DFT results

Q: What does GGA-PBEsol give for Al2SrSi2O8 (P-3)?
A: The formation enthalpy is -3.1 eV atom⁻¹.

Task: estimate the HSE result for HgCdS2 (R3m).
Answer: wavenumber of the lowest-lying optical phonon at the Brillouin zone centre (negative if imaginary) 24.97 cm^-1

Task: estimate the r²SCAN result for Cu8PtNi (P4/m) ((001) biaxial strain, ε_∥ = +1.6%, ε_⊥ = 0) (remark: without LO-TO splitting).
Answer: highest optical phonon frequency at Γ 233 cm^-1

As measured, unstrained SnZnO3 (R3c) has a band gap of 3.4 eV.
Task: estimate the DD-r2SCANH result for LN-type SnZnO3 (+1.5% uniaxial deformation along [0001]).
Answer: theoretical energy band gap 4.0 eV

Task: estimate the DD-RSH-CAM result for TiZrS6 (Pm) (under +5.4% shear between [010] and [001]).
Answer: theoretical energy band gap 1.6 eV

Q: What does TM give for In5GaS8 (I-4) (at 8 GPa) (remark: doubtful: it relaxed to a cell whose proportions differ from the given one's by over 8%)?
A: The atomic volume is 18 A^3/atom.

Task: estimate the HISS+SOC result for ZnRa2SeO6 (Fm-3m) (remark: without LO-TO splitting).
Answer: highest optical phonon frequency at Γ 692 cm^-1

Q: What does EAM (force field) give for WPd2Ag (P4/mmm) (-0.75% biaxial strain in the (001) plane)?
A: The wavenumber of the lowest-lying optical phonon at the Brillouin zone centre (negative if imaginary) is 68.44 cm^-1.

Task: estimate the vdW-DF-cx result for Pd2CuCo9 (Immm) (remark: doubtful: it includes the strain energy of another functional's geometry).
Answer: formation enthalpy 0.1 eV atom⁻¹

Task: estimate the optB88-vdW result for Cu4TiAgPt4 (Pmmm) (at a pressure of 20 GPa).
Answer: atomic volume 13 A^3/atom

Q: What does MACE-MPA-0 (machine-learned potential) give for K4Ba4As3P (P-43m)?
A: The G_Hill is 12.15 GPa, the Young's modulus E in the Hill approximation is 31.06 GPa, the highest zone-center phonon frequency of the computed cell is 164.3 cm^-1, the mixing energy relative to KBaP and KBaAs in the F-43m structure is 0.902 meV/atom, the ν_H is 0.279 and the longitudinal acoustic velocity (polycrystalline average) is 3.401 km s⁻¹.

Q: What does revTPSS give for SnPdSe3 (C2/m)?
A: The theoretical energy band gap is 0.7 eV.

Q: What does PBEsol on HSE06 bands + spin-orbit coupling give for wurtzite BeO (+0.75% (11-20) biaxial strain)?
A: The 300 K electron mobility averaged over x, y and z is 469.8 cm²/Vs, the average electron mobility in the strained plane at room temperature is 477.8 cm²/Vs and the out-of-plane component of the electron mobility μ_n under in-plane strain (300 K) is 453.8 cm²/Vs.

Measurements on InN (P63mc) find a volume of 15.39 Å³/atom (diffraction).
Q: What does PET-OMAD-S (machine-learned potential) give for B1 InN?
A: The atomic volume is 13 A^3/atom.

Q: What does WC+SOC give for NbNaTe2 (P-6m2) (remark: doubtful: the gap is so narrow that the bands may be inverted)?
A: The harmonic mean of the directional hole effective masses is 0.499 mₑ.

Task: estimate the r²SCAN result for In6N5As (P31m) (remark: without LO-TO splitting).
Answer: highest optical phonon frequency at Γ 566 cm^-1

Q: What does PET-MAD-S 1.6+D3(BJ) (machine-learned potential) give for SO2 (P2_12_12_1) (under +3% shear between [001] and [010])?
A: The strain energy E_s is 0.500 meV/atom and the shear stress τ is 0.291 GPa.

When unstrained GaCo (Pm-3m) is measured, the volume is 11.98 Å³/atom (diffraction).
Q: What does LAK give for B2 GaCo (Pm-3m) (+2% (111) biaxial strain)?
A: The atomic volume is 12 A^3/atom.

In experiments on unstrained SiC (mixed 4H and 6H, P63mc), the density is 3.21 g/cm³ (ceramic, sintered with 1.5 wt% C added, about 0.6 wt% O in powder).
Task: estimate the r2SCAN+rVV10 result for SiC (P-6m2) (-2% uniaxial deformation along [0001]).
Answer: unit-cell parameter a 3.079 Å, c-axis lattice parameter 6.691 Å, density ρ 2.424 g/cm³, avg. NN distance r_NN 1.778 Å, distance from silicon to the closest atom in its first coordination shell 1.778 Å and d_max from Si to its first coordination shell 1.778 Å

Q: What does r²SCAN give for PbZrY (P4/nmm)?
A: The theoretical energy band gap is 0.0 eV.

Task: estimate the r²SCAN result for AgBaPSe3 (P2_1/m).
Answer: DOS within ~0.4 eV of E_F 0.120 states/eV per atom

Task: estimate the GGA-PBEsol result for Al3AgLa2CaGe2 (Amm2).
Answer: atomic volume 22 A^3/atom

Task: estimate the HSE result for InPtRhSc (I-4m2).
Answer: theoretical energy band gap 0.0 eV

Experimentally, CuPt (hongshiite, R-3m) has a density of 15.75 g/cm³.
Task: estimate the r²SCAN result for CuPt (P4mm).
Answer: unit-cell parameter a 2.755 Å, c-axis lattice parameter 10.61 Å, density ρ 16.00 g/cm³ and avg. NN distance r_NN 2.577 Å